We ran DFT-r2SCAN on BaCu9Zn4 in I4/mcm and found that its mass per unit volume is 7.87 g/cm3, its E_hull (compound itself excluded from the hull) is 2 meV per atom, its energy of cohesion is 3.17 eV per atom and its DOS at the Fermi level is 0.35 per eV per atom.
When Mg2AlTaN4 in Pmn21 is calculated with DFT-r2SCAN, the mass per unit volume is 5.26 g/cm3, the E_hull (compound itself excluded from the hull) is 54 meV per atom and the energy of cohesion is 5.61 eV per atom.
We ran DFT-r2SCAN on antifluorite diberyllium boride in Fm-3m and found that its volume per atom is 8.0 Å³/atom. Measurements on Be2B (Fm-3m) find a volume of 8.49 Å³/atom (diffraction).
We ran DFT-HSE06 on GaAl4As5 in R3m and found that its computed electronic band gap is 2.08 eV.
We ran Boltzmann equation in r²SCAN+U on PbCoGeO4 in P21 (temperature: 300) (remark: without scattering by spins) and found that its average lattice thermal conductivity at 300 K from the Boltzmann transport equation with r2SCAN+U is 1.03 W m-1 K-1, its lattice thermal conductivity along the least conductive direction at 300 K (BTE, r2SCAN+U) is 0.83 W m-1 K-1 and its ratio of κph along the most conductive direction to that along the least conductive (300 K, Boltzmann equation, r²SCAN+U) is 1.38.
When CsCuO in Cmcm is calculated with r²SCAN+U, the mass per unit volume is 4.53 g/cm3.
We ran r²SCAN+U on Cu3In2AlO6 in P63/mcm and found that its computed direct gap Eg^dir is 1.36 eV and its computed electronic band gap Eg with SOC included is 1.33 eV.
We ran DFT-r2SCAN on the (210) surface of Ni2CrWO8 in Pmmn and found that its surface energy is 0.58 J/m2.
We ran DFT-r2SCAN on the (0001) ZnPtO3 surface in R3c (remark: may be polar) and found that its surface energy is 1.71 J/m2.
When Pb2HfTiO6 in R3m is calculated with DFT-HSE06, the computed direct gap Eg^dir is 3.94 eV, the computed electronic band gap Eg with SOC included is 3.68 eV and the mass per unit volume is 9.19 g/cm3.
When BaCo2Ge2 in I4/mmm is calculated with DFT-r2SCAN, the shear modulus G is 36 GPa and the elastic modulus is 90 GPa.
When GeSi7O16 in P3121 is calculated with DFT-HSE06, the static εr is 4.5.
We ran DFT-HSE06 on In2Ga2AsP3 in C2 and found that its volume per atom is 23.5 Å³/atom.
When ZnTiMoO6 in P-421m is calculated with r²SCANh, of the electrons alone, at long wavelengths, the n_max − n_min is 0.103 and the RI is 2.414.
We ran DFT-r2SCAN on Hf2Co3Ni in R-3m and found that its bulk modulus B0 is 177 GPa.
When CdGe2Se in Pmm2 is calculated with DFT-HSE06, the volume per atom is 25.9 Å³/atom.
When BaPTe3 in P21/c is calculated with DFT-r2SCAN, the volume per atom is 36.2 Å³/atom.
We ran r²SCAN+rVV10 on YScSnSe4 in R3m and found that its bulk modulus B0 is 36 GPa.
When the (10-13) Sc3Ni2AuSnSb2 surface in P3m1 (non-spin-polarized) is calculated with DFT-r2SCAN (remark: may be polar), the surface energy is 1.44 J/m2.
We ran DFT-r2SCAN on Lu5Zr2TiN8 in R-3m and found that its bulk modulus B0 is 217 GPa.
When Y3InN4 in I4/mmm is calculated with an optimally tuned hybrid with spin-orbit coupling, the computed electronic band gap is 1.74 eV.
We ran DFT-r2SCAN on NiIrO3 in R-3 and found that its net magnetic moment μ is 0.20 Bohr magnetons per atom.
We ran HSE06, without spin-orbit coupling on B-V2O5 in C2/c (wavelength: 248, thickness: 2000, diameter: 80, bias: 5, gap: HSE06, bands: semilocal) and found that its computed photodiode band gap is 2.64 eV.
We ran DFT-r2SCAN on KIr2O4 in P21/m and found that its bulk modulus B0 is 84 GPa.